Calculated properties

[r²SCAN] Sn3HfS8, freestanding sheet: calculated Eg = 1.30 eV
[GGA-PBE] tetragonal Ag2Sc [I4/mmm], +1.5% [110] uniaxial strain: a-axis lattice constant = 3.594 Å, unit-cell parameter c = 8.925 Å, density = 7.513 g/cm3, mean distance to the closest neighbouring atom = 2.926 Å, shortest Ag–X distance (X in the first shell) = 2.926 Å, longest Ag–X distance (X = first-shell neighbor) = 2.980 Å [observed: unstrained Ag2Sc (MoSi2 type, I4/mmm): a = 3.519, c = 8.992 Å]
[r²SCAN] pyrite-type palladium diarsenide: frequency of the lowest Γ-point optical mode (negative values denote imaginary frequencies) = 99.12 cm-1
[GGA-PBEsol] trigonal ordered ZnS0.5Se0.5 [P3m1], -2.25% [0001] uniaxial strain: frequency of the lowest Γ-point optical mode (negative values denote imaginary frequencies) = 53.21 cm-1, direction-averaged optical dielectric constant = 6.583, n∞ (orientational average) = 2.566
[GGA-PBEsol] ordered W0.5Mo0.5Te2, freestanding sheet, in-plane εxx = εyy = +1.2%: total energy per atom referenced to zero strain = 3.955 meV/atom, mean in-plane 2D stress (positive = tensile) = 1.508 N/m
[GGA-PBEsol] hexagonal MoC2 [P6_222]: average volume per atom = 8.5 Å³/atom
[rev-vdW-DF2] monoclinic ordered Ti0.5Zr0.5Te2 [P2/m], +2.4% [010] uniaxial strain: a-axis lattice constant = 6.534 Å, lattice parameter b = 3.930 Å, unit-cell parameter c = 6.655 Å, density = 6.311 g/cm3, mean distance to the closest neighbouring atom = 2.814 Å, shortest Ti–X distance (X in the first shell) = 2.803 Å [observed: Ti0.5Zr0.5Te2 (P2/m): c = 6.55 Å (X-ray diffraction, on the paper's own axes)]
[GGA-PBEsol] cubic CdPt3 [Pm-3m]: bulk modulus = 225 GPa
[AM05] tetragonal B3AsSb2 [I-4m2]: formation energy = 0.29 eV per atom
[MACE-MPA-0 (machine-learned potential)] tetragonal NbBiSr2O6 [I4/m], external pressure of 7.5 GPa: average volume per atom = 14.5 Å³/atom
[PET-MAD-S 1.6 (machine-learned potential)] trigonal PtNa2Si2 [P-3m1] (remark: without LO-TO splitting): highest Γ-point phonon frequency = 660 cm-1
[WC] monoclinic AlYSi2O7 [C2/m]: electron effective mass m* = 0.49 m0
[r²SCAN] trigonal Zn3Pb3STe5 [P3m1]: density = 5.903 g/cm3, mean distance to the closest neighbouring atom = 2.748 Å, a-axis lattice constant = 4.355 Å, unit-cell parameter c = 25.49 Å, mean distance between the lead site and the 4 closest atoms = 3.069 Å
[PBEsol+D3] defect chalcopyrite cadmium aluminum sulfide [I-4], biaxially strained by +2.4% in the (110) plane, cell otherwise fixed: electron effective mass m* = 0.26 m0
[WC] rhombohedral NbCrCSi [R3m]: density of electronic states g(E) within roughly 0.2 eV on either side of the Fermi level = 0.946 states/eV per atom, average Fermi velocity = 2.579 10⁵ m/s, spin polarisation in the vicinity of the Fermi level = -7.24 %, max. atomic spin moment ms = 0.199 μB
[r²SCAN] orthorhombic VNbO4 [Cmmm], +0.75% [001] uniaxial strain: average volume per atom = 11.0 Å³/atom
[MACE-MPA-0 (machine-learned potential)] trigonal Al2NP [P3m1], under biaxial strain of -2.25% in the (10-10) plane: average volume per atom = 14.8 Å³/atom
[r²SCAN] trigonal GaIn5N6 [P3m1], -2% [11-20] uniaxial strain: average volume per atom = 14.8 Å³/atom
[HSE06@PBE] monoclinic ordered CsPbCl1.5Br1.5 [Cm], under biaxial strain of +0.8% in the (100) plane: calculated lowest direct bandgap = 2.249 eV [observed: unstrained CsPbCl1.5Br1.5 (alloy, Pnma): band gap = 2.72 eV]
[MACE-MPA-0 (machine-learned potential)] Cs3NbO8 [I-42m]: average volume per atom = 20.0 Å³/atom
[GGA-PBEsol] rhombohedral TiSnY2O6 [R32]: hole eff. mass (directional harmonic avg.) = 2.484 m0
[GGA-PBEsol] orthorhombic ordered Hf0.5Zr0.5O2 [Pmmn]: frequency of the lowest Γ-point optical mode (negative values denote imaginary frequencies) = 41.48 cm-1, direction-averaged optical dielectric constant = 5.364, n∞ (orientational average) = 2.316
[MACE-MPA-0+D3(BJ) (machine-learned potential)] Li2TaPO6 [R-3]: G_VRH = 121.4 GPa, VRH-averaged elastic modulus E = 297.3 GPa, elastic stiffness c11 = 333.4 GPa, elastic stiffness c12 = 58.01 GPa, elastic stiffness c13 = 132.8 GPa, elastic stiffness c33 = 308.1 GPa
[PBEsol+D3(BJ)] triclinic H2SeO3 [P1]: calculated lowest direct bandgap = 3.912 eV
[optB88-vdW] SnSi3O8 [C2]: calculated lowest direct bandgap = 2.956 eV
[GFN1-xTB (tight binding)] orthorhombic AlB7N8 [Cmm2] (remark: doubtful): electron effective mass m* = 1.20 m0
[GGA-PBE] Bi2STe2, freestanding sheet (remark: without LO-TO splitting): highest Γ-point phonon frequency = 207 cm-1
[PET-MAD-S 1.6 (machine-learned potential)] TaNbCN [P3m1] (remark: without LO-TO splitting): highest Γ-point phonon frequency = 703 cm-1
[DFT-LDA] 1T-platinum(IV) selenide, under biaxial strain of +2% in the (0001) plane (remark: without LO-TO splitting): highest Γ-point phonon frequency = 219 cm-1
[SevenNet-0 (machine-learned potential)] TaMo [Pm-3m]: longitudinal wave speed cL in a polycrystal = 4.636 km/s, transverse sound velocity vt of the polycrystalline aggregate = 1.763 km/s, Debye temperature (elastic) = 231.9 K
[PET-OMAD-S (machine-learned potential)] MoRh [R-3m]: frequency of the lowest Γ-point optical mode (negative values denote imaginary frequencies) = 113.9 cm-1
[GGA-PBEsol] orthorhombic SnCd2S2Te [Imm2]: formation energy = -0.39 eV per atom